First-principles data

Sn2InTaO6 [P4/mmm] was studied in DFT (PBE), where its calculated band gap equals 1.55 eV.

Within TPSS, 4H-SiC [P63mc] (+0.75% biaxial strain in the (0001) plane) is found to have a calculated band gap of 2.38 eV. In the lab, unstrained SiC (4H, P63mc) shows a band gap of 3.26 eV (indirect).

Within DFT-LDA, In3GaSe4 [P3m1] (-0.5% uniaxial strain along [0001]) is found to have a calculated band gap of 0.21 eV.

indium monoselenide (InSe) [P6_3/mmc] (wurtzite starting geometry) was studied in HSE06 hybrid DFT, where its calculated band gap equals 0.00 eV. In the lab, InSe (ε and β) shows a band gap of 1.25 eV (298 K, direct, approximate).

Within DFT (PBE), Ge2ZrTiO6 [P4mm] is found to have a calculated band gap of 1.69 eV.

NBT (NaBiTi2O6) [P4mm] ((001) plane strained biaxially by +0.5%) was studied in PW91, where its calculated band gap equals 2.30 eV. When unstrained Bi0.5Na0.5TiO3 (rhombohedral perovskite, R3c) is measured, the band gap is 3.3 eV.

Within HSE06 hybrid DFT, barium chloride (BaCl2) [Pnma] (-2.25% (100) biaxial strain, out-of-plane dimension fixed) is found to have a calculated band gap of 6.12 eV.

Within PBE+D3(BJ), BiSn [Fm-3m] is found to have a calculated band gap of 0.00 eV.

Within DFT (PBE), Mg5Zn3O8 [R3m] (-1% biaxial strain in the (0001) plane) is found to have a calculated band gap of 1.89 eV.

Cs2RbBiF6 [Fm-3m] was studied in SCAN, where its calculated band gap equals 5.16 eV.

Ge2TeSe [R3m] ((0001) plane strained biaxially by -3%) was studied in DFT (PBEsol), where its calculated band gap equals 0.00 eV.

Within GW (G₀W₀@PBE), 2H-tungsten diselenide [P6_3/mmc] (remark: doubtful) is found to have a calculated band gap of 1.03 eV. When it is measured, the band gap is 1.3 eV (2H, time-resolved ARPES).

Pb4SSeTe2 [P2/m] (+3.6% shear, axes [100] and [010]) was studied in DFT (PBE), where its calculated band gap equals 0.46 eV.

Within DFT (PBE), silicon dioxide (SiO2) [P6_222] is found to have a calculated band gap of 5.62 eV. Experiment gives SiO2 (phase not stated) a band gap of 9.0 eV (indirect).

CsMoO3 [Pm-3m] (keeping the CsMoF3 lattice) was studied in DFT (PBEsol), where its calculated band gap equals 0.00 eV.

Within DFT (PBEsol), GeSnO4 [Cmmm] (+3% uniaxial strain along [010]) is found to have a calculated band gap of 0.80 eV.